Computed values

Formula, Space group, System, Method, Cell volume per atom [Å³/atom], measured
GaNbC2, "P63mc, No. 186", -, GGA-PBEsol, 13.4, -
Ag, C2/m, -, DFT-LDA, 16.3, Ag (Fm-3m): volume = 16.87 Å³/atom (diffraction)
vanadium(III) nitride, "P-62m, No. 189", -, MACE-MPA-0 (machine-learned potential), 9.3, "VN (Fm-3m): volume = 8.82 Å³/atom (293 K, diffraction)"
LiAu2Sb2, "I4/mmm, No. 139", at 1.5 GPa, GGA-PBE, 24.8, -